ordered CrSe₀.₅Te₀.₅ (P4mm, No. 99), constrained to the Mn₂SeTe lattice | r2SCAN | density of states within about 0.2 eV of the Fermi level: 0.500 states/eV per atom | mean Fermi velocity: 2.988 10⁵ m/s | spin polarisation near the Fermi level: 59.36 % | largest spin moment on one atom: 0.397 μB
lanthanum scandium oxide (P3m1, No. 156) | PBEsol | volume: 13.6 Å³/atom; vs experiment: LaScO3 (Pnma): volume = 13.31 Å³/atom (diffraction)
chalcopyrite silver gallium ditelluride | LDA (remark: without LO-TO splitting) | highest zone-center phonon frequency: 209 cm-1
Sn3Ge2SiN8 (Pm), +1% biaxial strain in the (001) plane | r2SCAN | energy relative to the unstrained cell: 1.972 meV/atom | mean in-plane stress, positive in tension: 2.421 GPa
La₂ScAlO₆ (P6̄m2, No. 187) | B3LYP | computed smallest direct gap: 5.310 eV
ordered SnSe₁.₂₅S₀.₇₅ (Cm, No. 8) | PBE+D3(BJ) | lowest optical phonon at the zone centre (negative if imaginary): 58.71 cm⁻¹
Ag₄Te₃ (R3̄m, No. 166) | RPBE (remark: doubtful: it includes the strain energy of another functional's geometry) | formation energy: 0.05 eV/atom
zinc-blende magnesium telluride | PET-OMat-S (machine-learned potential) | shear modulus (Hill average): 8.61 GPa | Young's modulus (Hill average): 23.57 GPa | energy relative to the wurtzite structure: 1.79 meV/atom
Ag2Cu3Se4 (P-43m) | SevenNet-l3i5 (machine-learned potential) | lowest optical phonon at the zone centre (negative if imaginary): -41.27 cm⁻¹
CoFePt3Ni3 (P-4m2) | PBE | density: 13.99 g/cm³ | mean distance to the nearest neighbour: 2.601 Å | lattice constant a: 3.714 Å | lattice constant c: 7.537 Å | mean distance from the Co site to its 12 nearest neighbours: 2.672 Å
Cd₂ZnCl₆ (P3̄m1, No. 164) | r²SCAN+D3(BJ) (remark: doubtful) | hole mass (harmonic mean over directions): 1.658 m_e
InBPSb (R3m, No. 160), under 1.5 GPa pressure | PBE+D3(BJ) (remark: without LO-TO splitting) | highest zone-center phonon frequency: 696 cm-1
MgAg₂ (Immm, No. 71), under uniaxial strain of -0.75% in the [001] direction | LDA | longest distance from Mg to its first shell of neighbours: 3.024 Å | mean transverse strain: 0.303 %
Cd₃ZnN (Pm3̄m, No. 221) | PBE | volume: 19.9 Å³/atom
indium(II) selenide, free-standing 2D crystal, both in-plane lattice constants changed by -1% | WC | computed smallest direct gap: 1.575 eV
Sn5C2Ge3 (I-4m2) | PET-OMAD-S (machine-learned potential) | elastic constant C44: 33.16 GPa